Simulation summary

tetragonal Cu3SbTe4 (No. 121)
functional: r2SCAN
mass per unit volume: 6.12 g/cm^3
formation energy ΔE_cp relative to the most competing phases: 10 meV per atom
E_coh per atom: 3.00 eV atom⁻¹
DOS at the Fermi level: 0.26 per eV per atom

hexagonal PrPt5 (No. 191)
functional: r2SCAN
atomic volume: 18.5 Å^3/atom
measured: volume = 18.10 Å³/atom (diffraction)

monoclinic CrTi7S24 (No. 8)
functional: r2SCAN+rVV10
remark: the magnetic order is undecided
maximum local moment m_max: 2.27 μ_B
magnetization: 0.04 T
FM stabilisation energy against the most favourable competing order: -2 meV per magnetic atom

trigonal Pd2TlIn2 (No. 164)
functional: RPBE
remark: relaxed again to a volume 8% larger than its try's
DFT-RPBE adsorption energy E_ads of H: 0.25 eV

triclinic CaSn2F6 (No. 2)
functional: r2SCAN+rVV10
magnetic moment per atom: 0.00 Bohr magnetons per atom

Ba5In4Bi5 (P4nc)
functional: r2SCAN
calculated band gap: 0.00 eV
measured: band gap = 0 eV (a metal, no gap)

Tl3LaO6 (Ia-3)
functional: r2SCAN
atomic volume: 15.8 Å^3/atom

tetragonal CaRh4Ge6 (No. 121)
functional: PBEsol
mass per unit volume: 7.76 g/cm^3
DOS at the Fermi level: 0.19 per eV per atom

hexagonal Zr6NiGa2 (No. 189)
functional: r2SCAN
shear modulus G: 55 GPa
tensile modulus: 141 GPa

MoAl4 (Cm), neutral Mo vacancy, Mo-rich
functional: r2SCAN
formation energy E_f: 2.56 eV

hexagonal LaPt3Ga2 (No. 191)
functional: r2SCAN
formation energy per atom: -1.01 eV atom⁻¹

orthorhombic Co7Ge (No. 25)
functional: r2SCAN
atomic volume: 11.0 Å^3/atom

ScTaO4 (C2/c), (010) surface, atoms: as cut, against: SiC
functional: r2SCAN
IE (semilocal DFT): 8.04 eV
electron affinity E_ea calculated with a semilocal XC functional: 3.78 eV

triclinic Ca16Zr15RuO48 (No. 2)
functional: r2SCAN0
calculated band gap: 3.41 eV

tetragonal Sr2Ca2Bi2O (No. 139)
functional: r2SCAN+rVV10
calculated band gap: 1.10 eV

cubic SrSnO3
functional: r2SCAN+rVV10
formation energy per atom: -2.53 eV atom⁻¹

tetragonal BiCuOSe(102) surface (No. 129)
functional: r2SCAN+rVV10
specific surface energy: 0.66 J m-2

CaHf3N4 (Pm-3m)
functional: r2SCAN
mass per unit volume: 10.93 g/cm^3
formation energy ΔE_cp relative to the most competing phases: 95 meV per atom
E_coh per atom: 6.82 eV atom⁻¹
DOS at the Fermi level: 0.18 per eV per atom

Zn2FeAlTi2(PO4)6 (R3)
functional: r2SCAN+U
atomic volume: 11.8 Å^3/atom

Na3InO3 (P-1)
functional: r2SCAN
shear modulus G: 21 GPa
tensile modulus: 54 GPa

Heusler Co2TiSn (Fm-3m)
functional: r2SCAN
maximum local moment m_max: 1.25 μ_B
magnetization: 0.42 T
magnitude of the spin polarization at the Fermi level: 100 %
FM stabilisation energy against the most favourable competing order: 122 meV per magnetic atom
measured: ordered moment = 1.03 μB (for Co, Moment per Co), saturation moment per atom = 0.48 μB

rhombohedral CdAl4As4S (No. 160)
functional: r2SCAN
calculated E_g^dir: 2.05 eV

monoclinic C2SO4F4 (No. 14)
functional: r2SCAN+rVV10
mass per unit volume: 2.32 g/cm^3
formation energy ΔE_cp relative to the most competing phases: 191 meV per atom
E_coh per atom: 4.48 eV atom⁻¹

LiGe2N3 (Cmc21)
functional: r2SCAN
calculated E_g^dir: 3.48 eV
measured: band gap = 4.16 eV

WNi3 (Pmmn), (001) surface, no spin
functional: r2SCAN
workfunction: 4.87 eV

rhombohedral Bi2Se3 (No. 166), elements: Bi and Se
functional: HSE06+D3
ΔE for the lowest-energy Bi↔Se site swap: 2.19 eV

Sb2(TeO3)3 (P21/c)
functional: r2SCAN
separation between the STH level and the top of the valence band: 2.11 eV
hole self-trapping energy: 0.93 eV

monoclinic Eu2Zn2As3 (No. 12)
functional: r2SCAN+rVV10
maximum local moment m_max: 6.81 μ_B
magnetization: 1.04 T
magnitude of the spin polarization at the Fermi level: 52 %
FM stabilisation energy against the most favourable competing order: 5 meV per magnetic atom

rhombohedral ZnGeBiAs(11-23) surface (No. 160)
functional: r2SCAN+rVV10
remark: perhaps lowered by a distortion
specific surface energy: 0.32 J m-2

HgZn2Se3 (Cc), N on Se's site
functional: a hydrogen-like model (on r2SCAN+rVV10's band mass)
remark: a hydrogen-like estimate
acceptor ionization energy: 0.04 eV
min(E_T − E_V, E_C − E_T) for the deepest defect level: 0.04 eV

monoclinic Tl4GeS4(010) surface (No. 9)
functional: r2SCAN
remark: on (010), next to S and Tl
energy barrier for dissociating gaseous H2 on the surface (r²SCAN): 1.262 eV
r²SCAN co-adsorption energy of adjacent H2 fragments: 1.23 eV
r2SCAN transition-state energy for H2 dissociation: 1.26 eV

Sc4AsS3 (I4/mmm)
functional: r2SCAN+rVV10
equilibrium crystal shape (ECS) elongation: 1
flatness of the equilibrium crystal habit: 1.01
mean specific surface energy of the Wulff polyhedron: 0.81 J m-2
formation energy E_f of 5 nm NPs: -1.889 eV atom⁻¹
Wadell sphericity of the Wulff polyhedron: 0.81
area fraction of {001} facets in the Wulff shape: 33.6 %